Within MACE-MPA-0 (machine-learned potential), Nb$_{4}$As$_{2}$O in P$\bar{6}$m2 is found to have a bulk elastic modulus of 133 GPa. Within DFT-PBE, L10 FePt in P4/mmm is found to have a density of electronic states g(E) within roughly 0.2 eV on either side of the Fermi level of 0.624 states/eV per atom, a Fermi velocity averaged over the Fermi surface of 5.198 10⁵ m/s, a spin polarization near E$_{F}$ of -36.26 % and a maximum site-projected spin moment of 2.841 μB. Experimentally, it has an ordered moment of 2.8 μB (for Fe, by neutron diffraction, on a bulk sample). A sheet of SnSSe (+1.6% biaxial strain in its plane) was studied in DFT-PBE, where its energy difference ΔE with respect to the unstrained lattice equals 4.996 meV/atom and its mean in-plane 2D stress (positive = tensile) equals 1.152 N/m. Within DFT-PBE, MnFePd3Ni3 in Amm2 (+1.5% uniaxial strain along [010], other dimensions held) is found to have a net magnetic moment μ of 1.20 μB/atom.